First-principles data

## Ti6Ni7Al16 [Fm-3m, no. 225]
r2SCAN meta-GGA results
pressure shift rate of the highest-frequency vibrational mode: 4.8 cm-1/GPa
Grüneisen parameter of the highest-frequency mode: 1.62
minimum Grüneisen coefficient of vibrational modes with wavenumbers of at least 50 cm-1: 1.27
bulk modulus: 143 GPa

## BaPdGe3 [I4mm, no. 107]
r2SCAN meta-GGA results
pressure shift rate of the highest-frequency vibrational mode: 3.7 cm-1/GPa
Grüneisen parameter of the highest-frequency mode: 1.35
minimum Grüneisen coefficient of vibrational modes with wavenumbers of at least 50 cm-1: 1.1
bulk modulus: 74 GPa

## PtIn6Ga2O8 [Fm-3m, no. 225]
r2SCAN meta-GGA results
pressure shift rate of the highest-frequency vibrational mode: 5.8 cm-1/GPa
Grüneisen parameter of the highest-frequency mode: 1.34
minimum Grüneisen coefficient of vibrational modes with wavenumbers of at least 50 cm-1: -0.1
bulk modulus: 144 GPa

## MgPd2 [Pnma, no. 62]
r2SCAN meta-GGA results
pressure shift rate of the highest-frequency vibrational mode: 4.2 cm-1/GPa
Grüneisen parameter of the highest-frequency mode: 1.88
minimum Grüneisen coefficient of vibrational modes with wavenumbers of at least 50 cm-1: 1.2
bulk modulus: 127 GPa

## HfNb2C3 [P-3m1]
r2SCAN meta-GGA results
pressure shift rate of the highest-frequency vibrational mode: 2.3 cm-1/GPa
Grüneisen parameter of the highest-frequency mode: 1.04
minimum Grüneisen coefficient of vibrational modes with wavenumbers of at least 50 cm-1: 0.55
bulk modulus: 288 GPa

## Ba5Bi3 [P6_3/mcm, no. 193]
r²SCAN+rVV10 results
pressure shift rate of the highest-frequency vibrational mode: 5.9 cm-1/GPa
Grüneisen parameter of the highest-frequency mode: 1.30
minimum Grüneisen coefficient of vibrational modes with wavenumbers of at least 50 cm-1: 0.5
bulk modulus: 25 GPa

## full-Heusler Ni2HfSn [Fm-3m]
r2SCAN meta-GGA results
pressure shift rate of the highest-frequency vibrational mode: 2.4 cm-1/GPa
Grüneisen parameter of the highest-frequency mode: 2.32
minimum Grüneisen coefficient of vibrational modes with wavenumbers of at least 50 cm-1: 2.1
bulk modulus: 169 GPa

## Ca5Al2Si2N8 [Pbcn]
r2SCAN meta-GGA results
pressure shift rate of the highest-frequency vibrational mode: 7.5 cm-1/GPa
Grüneisen parameter of the highest-frequency mode: 1.08
minimum Grüneisen coefficient of vibrational modes with wavenumbers of at least 50 cm-1: 0.0
bulk modulus: 137 GPa

## Sr5Al2F16 [Ccce, no. 68]
r2SCAN meta-GGA results
pressure shift rate of the highest-frequency vibrational mode: 7.6 cm-1/GPa
Grüneisen parameter of the highest-frequency mode: 0.77
minimum Grüneisen coefficient of vibrational modes with wavenumbers of at least 50 cm-1: -1.0
bulk modulus: 69 GPa

## CuB2O4 [I-42d]
r2SCAN meta-GGA results
pressure shift rate of the highest-frequency vibrational mode: 4.7 cm-1/GPa
Grüneisen parameter of the highest-frequency mode: 0.75
minimum Grüneisen coefficient of vibrational modes with wavenumbers of at least 50 cm-1: -0.8
bulk modulus: 189 GPa

## Ba3Sc2F12 [P4/mbm, no. 127]
r2SCAN meta-GGA results
pressure shift rate of the highest-frequency vibrational mode: 2.4 cm-1/GPa
Grüneisen parameter of the highest-frequency mode: 0.32
minimum Grüneisen coefficient of vibrational modes with wavenumbers of at least 50 cm-1: 0.17
bulk modulus: 67 GPa

## LaRh3B2 [P6/mmm, no. 191]
r2SCAN meta-GGA results
pressure shift rate of the highest-frequency vibrational mode: 6.0 cm-1/GPa
Grüneisen parameter of the highest-frequency mode: 2.29
minimum Grüneisen coefficient of vibrational modes with wavenumbers of at least 50 cm-1: 1.0
bulk modulus: 209 GPa

## In2TeS4 [I4/m]
r²SCAN+rVV10 results
pressure shift rate of the highest-frequency vibrational mode: 5.1 cm-1/GPa
Grüneisen parameter of the highest-frequency mode: 0.36
minimum Grüneisen coefficient of vibrational modes with wavenumbers of at least 50 cm-1: -0.6
bulk modulus: 25 GPa

## LaSbF8 [P2_1/m, no. 11]
r2SCAN meta-GGA results
pressure shift rate of the highest-frequency vibrational mode: 2.4 cm-1/GPa
Grüneisen parameter of the highest-frequency mode: 0.11
minimum Grüneisen coefficient of vibrational modes with wavenumbers of at least 50 cm-1: -1.8
bulk modulus: 30 GPa

## V2O3 [Iba2]
r²SCAN+U results
pressure shift rate of the highest-frequency vibrational mode: 4.0 cm-1/GPa
Grüneisen parameter of the highest-frequency mode: 1.26
minimum Grüneisen coefficient of vibrational modes with wavenumbers of at least 50 cm-1: -1.3
bulk modulus: 213 GPa
experiment: V2O3 (karelianite, R-3c): bulk modulus 175 GPa (isothermal, high-pressure XRD)

## Nd2MgSnO6 [P2_1/c, no. 14]
r2SCAN meta-GGA results
pressure shift rate of the highest-frequency vibrational mode: 6.3 cm-1/GPa
Grüneisen parameter of the highest-frequency mode: 1.51
minimum Grüneisen coefficient of vibrational modes with wavenumbers of at least 50 cm-1: 0.37
bulk modulus: 157 GPa

## L21 Pd2MnSn
r2SCAN meta-GGA results
pressure shift rate of the highest-frequency vibrational mode: 3.1 cm-1/GPa
Grüneisen parameter of the highest-frequency mode: 2.47
minimum Grüneisen coefficient of vibrational modes with wavenumbers of at least 50 cm-1: 2.4
bulk modulus: 141 GPa

## tetragonal YNbO4 [I41/a]
r2SCAN meta-GGA results
pressure shift rate of the highest-frequency vibrational mode: 1.9 cm-1/GPa
Grüneisen parameter of the highest-frequency mode: 0.32
minimum Grüneisen coefficient of vibrational modes with wavenumbers of at least 50 cm-1: -1.9
bulk modulus: 139 GPa

## rhombohedral Bi2Te3 [R-3m, no. 166]
r²SCAN+rVV10 results
pressure shift rate of the highest-frequency vibrational mode: 2.2 cm-1/GPa
Grüneisen parameter of the highest-frequency mode: 0.40
minimum Grüneisen coefficient of vibrational modes with wavenumbers of at least 50 cm-1: 0.2
bulk modulus: 27 GPa
experiment: bulk modulus 28.1 GPa (powder, equation-of-state fit below 3.2 GPa)

## KCd4As3 [R-3m, no. 166]
r²SCAN+rVV10 results
pressure shift rate of the highest-frequency vibrational mode: 4.2 cm-1/GPa
Grüneisen parameter of the highest-frequency mode: 0.84
minimum Grüneisen coefficient of vibrational modes with wavenumbers of at least 50 cm-1: 0.84
bulk modulus: 40 GPa

## double perovskite Ba2MnMoO6
r²SCAN+U results
pressure shift rate of the highest-frequency vibrational mode: 5.2 cm-1/GPa
Grüneisen parameter of the highest-frequency mode: 0.90
minimum Grüneisen coefficient of vibrational modes with wavenumbers of at least 50 cm-1: -0.23
bulk modulus: 134 GPa

## CaMg2CrN4 [Pmn21]
r2SCAN meta-GGA results
pressure shift rate of the highest-frequency vibrational mode: 5.6 cm-1/GPa
Grüneisen parameter of the highest-frequency mode: 0.74
minimum Grüneisen coefficient of vibrational modes with wavenumbers of at least 50 cm-1: -0.3
bulk modulus: 118 GPa

## LaZnSbO [P4/nmm]
r2SCAN meta-GGA results
pressure shift rate of the highest-frequency vibrational mode: 3.6 cm-1/GPa
Grüneisen parameter of the highest-frequency mode: 0.59
minimum Grüneisen coefficient of vibrational modes with wavenumbers of at least 50 cm-1: 0.59
bulk modulus: 64 GPa

## Ba2ZnTeO6 [Fm-3m, no. 225]
r2SCAN meta-GGA results
pressure shift rate of the highest-frequency vibrational mode: 6.4 cm-1/GPa
Grüneisen parameter of the highest-frequency mode: 1.21
minimum Grüneisen coefficient of vibrational modes with wavenumbers of at least 50 cm-1: 0.63
bulk modulus: 133 GPa
experiment: Ba2ZnTeO6 (12-layer polytype, R-3m): bulk modulus 108 GPa (powder, synchrotron X-ray diffraction in a diamond anvil cell with neon)